formula  space group  case  method  remark  result  measured
monoclinic Mo3Ag  P2/m  -  PET-OMat-S (machine-learned potential)  -  lowest optical-branch frequency at the BZ center (negative for an imaginary mode) 63.44 1/cm  -
rhombohedral Hg4Be3Se2Te5  R3m  -  r2SCAN  -  V/N 28.1 A^3/atom  -
Hg7Se2Te5  R3m  -  PET-MAD-S 1.6 (machine-learned potential)  -  Voigt–Reuss–Hill shear modulus 10.81 GPa; Young's modulus E in the Hill approximation 29.76 GPa; elastic modulus C11 59.34 GPa; elastic modulus C12 31.64 GPa; elastic modulus C13 27.44 GPa; elastic modulus C33 68.42 GPa  -
monoclinic NiCu2Ag  P2/m  -  PET-OMat-S (machine-learned potential)  -  V/N 13.0 A^3/atom  -
rock salt SrO  -  applied [001]–[110] shear of +3.6%  sX-LDA  -  computed band gap Eg 4.40 eV  unstrained SrO (Fm-3m): band gap = 5.8 eV
Pb3Ge5  R3m  -  PET-MAD-S 1.6 (machine-learned potential)  -  heat of formation 0.18 eV/atom  -
NbTiN2  Pmc21  -  PBEsol  -  computed band gap Eg 0.00 eV  -
monoclinic Sr2N2F  C2/c  -  PET-MAD-S 1.6 (machine-learned potential)  without LO-TO splitting  highest optical phonon frequency at Γ 1188 1/cm  -
tetragonal Na2AgBr3  I4/mmm  -  r2SCAN  -  V/N 25.4 A^3/atom  -
cubic MgScPdIn  F-43m  -  HSE06  -  electronic DOS in a window of about ±0.2 eV centered on the Fermi energy 0.420 states/eV per atom; ⟨vF⟩ 7.319 10⁵ m/s; Voigt–Reuss–Hill shear modulus 28.29 GPa; Young's modulus E in the Hill approximation 76.13 GPa; elastic modulus C11 97.37 GPa; elastic modulus C12 74.61 GPa  -
hcp Co  -  applied [1-100]–[0001] shear of +4.5%  HSE06  doubtful: it relaxed to a cell whose proportions differ from the given one's by over 8%  computed band gap Eg 0.00 eV  unstrained Co (P63/mmc): band gap = 0 eV (a metal, no gap)
trigonal In4Ga2P3As3  P3m1  pressure: 1 GPa  PBEsol  -  V/N 24.6 A^3/atom  -
cubic Mo2WAl  Fm-3m  lattice fixed to that of Ti2WAl  LDA (VWN)  -  electronic DOS in a window of about ±0.2 eV centered on the Fermi energy 0.901 states/eV per atom; ⟨vF⟩ 4.173 10⁵ m/s  -
monoclinic PdSeO3  P2_1/m  (001) biaxial strain, ε∥ = -2.4%, ε⊥ = 0  r2SCAN+rVV10  -  computed band gap Eg 1.20 eV  PdSeO3 (P21/m): optical gap = 2.71 eV (nanostructure, 2 layers, UV-vis absorption)
orthorhombic YZn2Ge  Amm2  -  PET-OMat-S (machine-learned potential)  without LO-TO splitting  highest optical phonon frequency at Γ 216 1/cm  -
trigonal NaRhSe2  P-3m1  -  PET-OMat-S (machine-learned potential)  -  lowest optical-branch frequency at the BZ center (negative for an imaginary mode) 110.6 1/cm; orientation-averaged phonon thermal conductivity at 300 K 6.630 W/(m K); κL (⊥ c, 300 K) 9.114 W/(m K); κL along the c axis at 300 K 1.663 W/(m K); average κL at 300 K (isotopically pure) 6.758 W/(m K)  -